Simulation summary

AlInN2 [Pmn2_1] by PBE -> bulk modulus 152 GPa
AlIn2ScO6 [P-6m2], nitrogen on the oxygen site (next to 3 Al), 1 in 18 by PBE -> net spin moment of the cell 1 μB, largest spin moment on one atom 0.607 μB
Bi3SbS3Te3 [Pm], sheet, 2 layers by PBE+D3 (remark: doubtful) -> electron affinity 4.91 eV
PtTe [R-3m], nanosheet, 4 layers by LDA -> work function 4.77 eV
GeSi9 [Cm] by r2SCAN -> calculated widest gap near the Fermi level 0.773 eV, calculated gap between filled and empty levels 0.773 eV
NaSbO2(001) surface [C2/c], 6.6 Å film by PBEsol -> ionization potential 4.77 eV
Hf3CN2 [P-3m1], lead on the hafnium site (site 2 of 3), 5.56% Pb by r2SCAN -> lattice constant a 3.247 Å, lattice constant c 15.93 Å, mean distance from the doped site to its 6 nearest neighbours 2.491 Å, change in volume per atom 2.521 %
B2NP(11-20) surface [R3m], 7.2 Å film by PBEsol -> surface energy 0.73 J/m²
WVO4 [Cmmm], (010) surface, 13.7 Å film by PBE -> density of states within about 0.2 eV of the Fermi level 0.480 states/eV per atom, spin polarisation near the Fermi level 49.12 %, largest spin moment on one atom 1.755 μB
Al4Te2SeS [P3m1], tin on the aluminum site (site 2 of 4), 1 in 16 by PBE+D3(BJ) (remark: doubtful) -> net spin moment of the cell 0.093 μB, largest spin moment on one atom 0.010 μB
CSi2 [Imma] by r2SCAN -> density of states within about 0.2 eV of the Fermi level 0.269 states/eV per atom
Sb4Te5Se [P1], neutral Se-on-Te antisite (site 5 of 5), 30-atom cell by PBE+D3(BJ) -> mean outward shift of the defect site's first shell of neighbours -0.086 Å, largest shift of a host atom 0.116 Å
Ge3Si3N8 [Cc], indium on the germanium site (site 2 of 3), 1 in 6 by mBJ -> calculated widest gap near the Fermi level 3.148 eV, calculated gap between filled and empty levels 0.000 eV
CaBeTiPb2 [P4/nmm], (100) surface, 9.0 Å film by PBE -> surface energy 0.61 J/m²
WNbC [P4/nmm], zirconium on the niobium site, 1 in 8 by PBEsol -> substitution energy -0.77 eV
BeGeAs2 [I-42d] by PBE -> formation energy -0.17 eV per atom
face-centered cubic Ru(001) surface, 9.4 Å film by PBE -> density of states within about 0.2 eV of the Fermi level 1.583 states/eV per atom
matlockite-type BaFCl by PBE -> lattice constant a 4.443 Å, lattice constant c 7.346 Å, density 4.392 g/cm³, mean distance to the nearest neighbour 2.871 Å, mean distance from Ba to its 4 nearest neighbours 2.683 Å [experiment: a = 4.416, c = 7.248 Å (diffraction), density = 4.51 g/cm³ (tetragonal, 291 K)]
AlMn(110) surface [P4/mmm], 11.6 Å film by LDA (remark: doubtful: it includes the strain energy of another functional's geometry) -> surface energy 2.31 J/m²
ZnO [Imm2], N substituting for O, under -4.5% of biaxial strain in the (110) plane, 25% N by PBEsol -> lattice constant a 3.078 Å, lattice constant b 3.362 Å, lattice constant c 4.353 Å, mean distance from the doped site to its 4 nearest neighbours 1.908 Å, change in volume per atom -0.241 %
Ge3Sn [Pmn2_1] by r2SCAN -> formation energy 0.05 eV per atom
Al2NbTi3C2 [P3m1], germanium on the carbon site (next to 6 Ti), 25% Ge by PBEsol -> density of states within about 0.4 eV of the Fermi level 0.507 states/eV per atom
Al2InP2As(11-20) surface [P3m1], 6.0 Å film by LDA -> ionization potential 5.53 eV
Pt3SSe5, phosphorus on the sulfur site in a sheet, 1 in 4 by LDA (remark: doubtful) -> electron affinity 5.49 eV